Task: estimate the PBEsol result for InGaAs2 in P3m1.
Answer: mean atomic volume 26 Å^3/atom

Q: What does PET-OMAD-S (machine-learned potential) give for Ga₅SbP₆ in P1?
A: The mean atomic volume is 21 Å^3/atom.

Q: What does PBEsol give for Sr₂HfTiO₆ in I4/m?
A: The mean atomic volume is 13 Å^3/atom.

Q: What does r2SCAN give for Si2SbAs3O14 in P3?
A: The mean atomic volume is 13 Å^3/atom.

Experimentally, TaC (Fm-3m) has a volume of 11.04 Å³/atom (diffraction).
Q: What does MACE-MPA-0 (machine-learned potential) give for zinc-blende TaC?
A: The mean atomic volume is 14 Å^3/atom.

In the lab, BiI3 (R-3) shows a volume of 42.23 Å³/atom (diffraction).
Task: estimate the PET-MAD-S 1.6+D3(BJ) (machine-learned potential) result for rhombohedral BiI3 in R-3.
Answer: mean atomic volume 42 Å^3/atom

When AuCu3 (Pm-3m) is measured, the volume is 13.08 Å³/atom (diffraction).
Task: estimate the r2SCAN result for L12 AuCu₃.
Answer: mean atomic volume 13 Å^3/atom

As measured, LiAsO3 (R-3) has a volume of 9.48 Å³/atom (diffraction).
Q: What does PBE give for ilmenite-type LiAsO₃?
A: The mean atomic volume is 10 Å^3/atom.

Task: estimate the PBE result for hexagonal antiperovskite Ba₃NBi.
Answer: mean atomic volume 36 Å^3/atom

Task: estimate the PBE result for La₄Ru₂MnFeSi₄ in I4̄2m.
Answer: mean atomic volume 21 Å^3/atom

Task: estimate the LDA result for CsTlTiF₆ in P3m1.
Answer: mean atomic volume 16 Å^3/atom

Task: estimate the PBE result for FeCu₃ in P4/mmm.
Answer: mean atomic volume 12 Å^3/atom

Task: estimate the LDA result for SrCaZnWO6 in Pc.
Answer: mean atomic volume 12 Å^3/atom

Q: What does SevenNet-l3i5 (machine-learned potential) give for BaSrTiSnO₆ in F4̄3m?
A: The mean atomic volume is 13 Å^3/atom.

Task: estimate the PBE+D3 result for Ba₂Sr₄PbSnO₂ in P4̄m2.
Answer: mean atomic volume 29 Å^3/atom

Q: What does PBE give for HfSnSe₄ in I4₁/a?
A: The mean atomic volume is 25 Å^3/atom.